Simulation summary

crystal  symmetry  functional  remark  volume [Å³/atom]  measured
rhombohedral La2FeCoO6  R-3, No. 148  r²SCAN  -  11  -
rhombohedral ZrTi6Si4  R-3m, No. 166  OFR2  -  16  -
monoclinic InSb2Se4  C2/m, No. 12  rev-vdW-DF2  -  26  -
orthorhombic ZrNiGe  Pnma, No. 62  r2SCAN+rVV10  -  15  -
monoclinic Al4Ni  C2/m, No. 12  EAM (force field)  -  15  -
orthorhombic Cu3BiSe4  Pmn21, No. 31  r²SCAN  -  23  -
orthorhombic Cs2PbBrI3  Immm, No. 71  HSE06  -  52  -
ZrTeS4  C2/m  HSE06+D3  -  24  -
orthorhombic CuMoO4  Cmcm, No. 63  PET-OMat-S (machine-learned potential)  -  14  CuMoO4 (P-1): volume 12.68 Å³/atom (diffraction)
AuZn2Ga  P4/mmm  vdW-DF2  doubtful: it relaxed to a cell whose proportions differ from the given one's by over 8%  21  -
Pb2CdSnSe4  R3m  r²SCAN  -  27  -
triclinic Pb5TeSe4  P-1, No. 2  HSE06  -  30  -
ZrV2B2  I4/mmm  PBEsol  -  11  -
rhombohedral InAl4P4As  R3m, No. 160  PET-OMAD-S+D3(BJ) (machine-learned potential)  -  21  -
MnFe2PtNi4  Amm2  r²SCAN  -  12  -
orthorhombic Au4Al  Cmmm, No. 65  r2SCAN+SOC  -  18  Au4Al (P213): volume 16.59 Å³/atom (diffraction)
monoclinic Cd4SnGe3As8  C2, No. 5  MS-PBEl  -  27  -
monoclinic Cd2Nb2O7  C2/m, No. 12  r²SCAN  -  15  Cd2Nb2O7 (Fd-3m): volume 12.67 Å³/atom (diffraction)
monoclinic La2YIn3Se6  C2/m, No. 12  HSE06  -  31  -
rhombohedral SrIrNiZn  R3m, No. 160  r²SCAN  -  20  -
NbAu2  P6/mmm  MACE-MPA-0 (machine-learned potential)  -  17  volume 16.89 Å³/atom (diffraction)
PdCu3Ga3  P63/m  PBEsol  -  13  -
Hf2TiC2  C2/m  PBEsol  -  14  -
orthorhombic ScRhGe  Pnma, No. 62  r²SCAN  -  17  -
tetragonal ZrTiO4  P4/nbm, No. 125  PBEsol  -  10  -
tetragonal Fe3Pt2Ni  P4/mmm, No. 123  r²SCAN  -  13  -
ZrPt4Hg3Au  Fmm2  MACE-MPA-0 (machine-learned potential)  doubtful: it relaxed to a cell whose proportions differ from the given one's by over 8%  18  -
tetragonal GeBi2Te4  I-4m2, No. 119  PBEsol  -  32  GeBi2Te4 (R-3m): volume 29.61 Å³/atom (diffraction)
orthorhombic InGa2AsSb2  Imm2, No. 44  r²SCAN  -  29  -
tetragonal AuSnSb2  I-42d, No. 122  PET-MAD-S 1.6 (machine-learned potential)  -  32  -
orthorhombic TiRhZn  Cmcm, No. 63  r²SCAN  -  15  -
hexagonal LaRuZn  P-62m, No. 189  r2SCAN+rVV10+SOC  -  20  -